DFT results

Measurements on InSe (layered, R3m) find an electron affinity of 4.45 eV (few layers). HSE gives the (0001) surface of ε-InSe in P-6m2 (ending in Se over In, from the bulk band edges) an electron affinity of 4.54 eV.
HSE gives the (02-21) rhombohedral RhSr4O6 surface in R-3c, No. 167 (terminated by O (out of Sr2O2), with Sr2Rh beneath, from the bulk band edges) an electron affinity of 2.83 eV.